Computed values

r²SCAN+U+rVV10 gives β-MnO$_2$ [P4$_2$/mnm] a theoretical band gap of 1.04 eV. Measurements on MnO2 (P42/mnm) find a band gap of 0.26 eV (powder).